DFT results

crystal; symmetry; case; method; atomic volume [A^3/atom]; measured
PbSnO2; P21/m, monoclinic; -; rev-vdW-DF2; 19.2; -
NaNbNCl; P-6m2; -; GGA-PBEsol; 14.7; -
boron monoarsenide; P-6m2, hexagonal; -; LDA; 17.6; BAs (F-43m): volume 13.63 Å³/atom (diffraction)
MgZnO2; Cmmm, orthorhombic; initial space group Cmmm, variant 1; LDA; 12.0; -
aluminum orthotantalate; P-4m2, tetragonal; pressure: 4.5 GPa; PET-OMat-S (machine-learned potential); 9.9; AlTaO4 (C2/m) at ambient pressure: volume 11.73 Å³/atom (diffraction)
HfTiSnSiO8; I-4m2, tetragonal; pressure: 12 GPa; SevenNet-0 (machine-learned potential); 11.0; -
HfPb; Pm-3m; -; GGA-PBEsol; 22.6; -
In5GaSbAs5; Cm, monoclinic; -; MACE-MPA-0 (machine-learned potential); 29.8; -
A15 Nb3Os; Pm-3n, cubic; -1% strain applied along the [001] axis; GGA-PBE; 17.1; unstrained Nb3Os (Pm-3n): volume 16.93 Å³/atom (diffraction)
Pd3Ag3Sn2; Pmm2, orthorhombic; +2% (001) biaxial strain; GGA-PBE; 18.0; -
Na6SiO; P-6m2, hexagonal; -; GGA-PBE; 22.8; -
L12 NbIr3; -; -; vdW-DF-cx; 14.7; volume 14.72 Å³/atom (diffraction)
MnZn3SeTe3; Amm2; at 4 GPa; MACE-MPA-0 (machine-learned potential); 26.7; -
Ti2VS2Se4; P3m1, trigonal; +1.5% strain applied along the [1-100] axis; PBE+D3(BJ); 19.3; -
HgBi2; Fmmm, orthorhombic; -; GGA-PBE; 32.3; -
Li2ScTa; Pmm2; -; SevenNet-l3i5 (machine-learned potential); 19.0; -